Computed values

Within vdW-DF2, MoP (P63/mmc) (remark: doubtful: it includes the strain energy of another functional's geometry) is found to have a formation energy per atom of -0.31 eV per atom.
Within rev-vdW-DF2, monoclinic MoNb2ZrS8 (Cm) is found to have a formation energy per atom of -1.20 eV per atom.
orthorhombic ordered Ba0.5Sr0.5NiZnGe2 (C222) was studied in PET-OMat-S (machine-learned potential), where its formation energy per atom equals -0.38 eV per atom.
orthorhombic Pb2Rh (Cmce) was studied in WC, where its DOS within ~0.4 eV of EF equals 0.520 states/eV per atom.
Within PET-OMAD-S (machine-learned potential), B1 TaC is found to have a longitudinal wave velocity of the polycrystalline aggregate of 5.934 km/s, a polycrystalline shear wave velocity of 3.267 km/s and a θD from the mean sound velocity of 488.4 K. As measured, it has a Debye temperature of 590 K (rock salt, powder, calorimetric, specific heat).
monoclinic TaGdO4 (P2/c) was studied in PBEsol+SOC, where its magnetization M equals 1.16 μB per atom. Experiment gives TaGdO4 (C2/c) a saturation moment per atom of 1.147 μB (powder, saturating magnetisation at 2 K and 9 T).
monoclinic Zr2Cu2AgNaS6 (C2/m) ((2,2) superlattice) was studied in PET-OMAD-S (machine-learned potential), where its formation energy per atom equals -1.06 eV per atom.
Within DFT (PBEsol), tetragonal HgBeSiGeAs4 (I-4) ((3,3) superlattice) is found to have a directional harmonic mean hole mass ⟨1/mh*⟩⁻¹ of 0.108 m_0.
orthorhombic PtPdV (Pmmm) ((1,1) superlattice) was studied in vdW-DF-cx, where its DOS within ~0.4 eV of EF equals 0.782 states/eV per atom.
Within r²SCAN+rVV10, orthorhombic AgCa2N (Cmcm) is found to have a calculated bandgap energy of 0.00 eV.
tetragonal NiPt2Pd2Fe3 (P4/nmm) ((2,2) superlattice) was studied in r2SCAN meta-GGA, where its average volume per atom equals 13.6 A^3/atom.
cubic W (Im-3m) was studied in WC, where its DOS within ~0.4 eV of EF equals 0.492 states/eV per atom, its GH equals 159.3 GPa, its E_VRH equals 412.4 GPa, its elastic constant C11 equals 554.1 GPa, its elastic constant C12 equals 223.5 GPa and its elastic constant C44 equals 155.4 GPa. Measurements on W (Im-3m) find a shear modulus of 160.6 GPa (293 K), a Young's modulus of 407 GPa (wire), a C11 of 522.39 GPa (cubic, single crystal, 297 K), a C12 of 198 GPa (bcc) and a C44 of 151 GPa (bcc, single crystal, 298 K).
Within PET-OMat-S (machine-learned potential), orthorhombic PtNiCo2La2 (Pmna) ((2,2) superlattice) is found to have a formation energy per atom of -0.37 eV per atom.
Within r2SCAN meta-GGA, CuO (P42/mmc) is found to have an elastic constant C33 of 388.1 GPa, an elastic constant C44 of 9.69 GPa, a Poisson's ratio (Voigt–Reuss–Hill average) of 0.431, a longitudinal wave velocity of the polycrystalline aggregate of 5.676 km/s, a polycrystalline shear wave velocity of 1.981 km/s and a θD from the mean sound velocity of 304.0 K. In experiments on CuO (C2/c), the Poisson's ratio is 0.31 (polycrystal, measured elastic data extrapolated to full density) and the Debye temperature is 390 K (calorimetric, low-temperature heat capacity).
monoclinic AuHgCuLa (C2/m) ((2,2) superlattice) was studied in r2SCAN meta-GGA, where its density ρ equals 11.02 g/cm^3, its ⟨dNN⟩ equals 2.841 angstrom, its a-axis length equals 11.66 angstrom, its b lattice parameter equals 6.784 angstrom, its cell parameter along the c axis equals 9.150 angstrom and its ∠(a, c) of the conventional cell equals 90.66 °.
Within rev-vdW-DF2, tetragonal Ag8InSbBi2 (P-4m2) ((1,1) superlattice) is found to have a DOS within ~0.4 eV of EF of 0.355 states/eV per atom.